Computed values

According to r2SCAN meta-GGA, NiAs-type TiSb has a ΔE_f of -0.57 eV/atom. In experiments on TiSb (P63/mmc), the formation enthalpy is -127 kJ/mol (give or take 0.025, at 298 K, by direct synthesis calorimetry).
At the r2SCAN meta-GGA level, Co4 Hf1 Pa3 Sn4 (P-43m) shows a ΔE_f of -0.37 eV/atom.
According to r2SCAN meta-GGA, NaInO2 (P63/mmc) has a volume per atom of 12.5 Å³ per atom.
According to HSE06 hybrid DFT, In1 O4 Sb1 (Cmmm) has a calculated band gap of 2.60 eV.
At the r2SCAN meta-GGA level, Na5Ir2(HF2)F10 (P-1) shows a density of 4.70 g/cm^3, an E_hull (compound itself excluded from the hull) of 82 meV atom⁻¹ and an E_coh of 3.90 eV/atom.
At the r²SCAN+rVV10 level, Sn4 Sr1 Te5 (I4/m) shows a density of 6.04 g/cm^3, an E_hull (compound itself excluded from the hull) of 28 meV atom⁻¹ and an E_coh of 3.44 eV/atom.
At the r²SCAN+rVV10 level, Bi2 Na1 Tl1 (P4/mmm) shows a volume per atom of 29.6 Å³ per atom.
According to PBEsol, from the optical spectrum, In3 Li1 Mg2 (Pmma) (wavelength: 250, thickness: 10) has a conduction-electron plasma energy of 6.75 eV.
According to phonons alone in PBEsol, at 300 K, ordered Hf0.5Ti1.5As (I4mm) has an electron mean free path at 300 K of 7.9 nm.
At the r2SCAN meta-GGA level, Li1 Rh1 S2 (P-3m1) shows a lattice thermal conductivity anisotropy ratio κ_max/κ_min at 300 K (BTE, r2SCAN) of 8.11, a 300 K lattice thermal conductivity (LTC) in the lowest-κ direction from r2SCAN Boltzmann transport calculations of 1.81 W/m-K, an average phonon linewidth-to-frequency ratio at 300 K from the Boltzmann transport equation with r2SCAN of 2.3 %, a maximum directional lattice thermal conductivity at 300 K from the Boltzmann transport equation with r2SCAN of 14.65 W/m-K, a mean free path above which phonons carry half of the heat at 300 K (Boltzmann transport, r²SCAN) of 27.0 nm and an isotope-pure κ_ph at T = 300 K, averaged over directions (BTE, r2SCAN) of 10.48 W/m-K.
At the r²SCAN with independent particles and HSE06's gap, where absorption reaches 1 per μm level, Hg2 In1 Na1 O4 (C2/m) (gap: HSE06, wavelength: 589, thickness: 500) (remark: by direct transitions alone, 0.50 eV above the indirect gap) shows a photon energy at which the absorption coefficient reaches 1 μm⁻¹ of 3.16 eV.
According to r2SCAN meta-GGA, As1 Bi1 Ca2 Zn1 (Cmc2_1) has a magnetic moment per atom of 0.00 μB per atom.
At the r2SCAN meta-GGA level, B1 Cs1 F4 (P4/n) shows a calculated band gap of 8.97 eV.
At the r2SCAN meta-GGA level, NaCa2SiN3 (C2/m) shows an electronic part of the relative permittivity (ε_el) of 4.63, a min. optical phonon freq. (Γ point) of 119 1/cm, a highest optical phonon frequency for q → 0 including the nonanalytic term of 921 1/cm and an average frequency ω_avg of the polar lattice vibrations of 202 1/cm.
At the r²SCAN+rVV10 level, PbGe2Se2S (Ama2) shows a volume per atom of 24.8 Å³ per atom.
At the r²SCAN+rVV10 level, Zr3N4 (R-3m) shows a density of 6.39 g/cm^3, an E_hull (compound itself excluded from the hull) of 50 meV atom⁻¹ and an E_coh of 7.13 eV/atom. When Zr3N4 (cubic (c-Zr3N4), I-43d) is measured, the density is 7.15 g/cm³.
At the r²SCAN+rVV10 level, Ba1 I1 Pb1 (P4/nmm) shows a volume per atom of 39.1 Å³ per atom.
At the HSE06 hybrid DFT level, KNaAg2Cl4 (Cmmm) shows a calculated smallest direct gap of 2.92 eV.
According to linear response in r²SCAN, Y3Sc6Tl2PbC3 (C2/m) has a r2SCAN electron-phonon coupling strength of 0.11.
According to r²SCAN+rVV10 with independent particles and HSE06's gap, where absorption reaches 1 per μm, CaC2-type BaO2 (remark: 1.53 eV above the gap) has a photon energy at which the absorption coefficient reaches 1 μm⁻¹ of 5.35 eV.
At the HSE06 hybrid DFT level, CaTiN2 (P4/nmm) shows a magnetic moment per atom of 0.00 μB per atom.
According to HSE06 hybrid DFT, F13 K1 Sb4 (I4/m) has a calculated smallest direct gap of 6.16 eV.
According to DFT (PBEsol), C1 Ta2 Zn1 (P6_3/mmc) has a density of 13.00 g/cm^3 and a DOS at the Fermi level of 0.27 per eV per atom.
According to PBEsol, from the optical spectrum, Li3Ti2O5 (C2/m) (wavelength: 633, thickness: 200) has a conduction-electron plasma energy of 2.61 eV.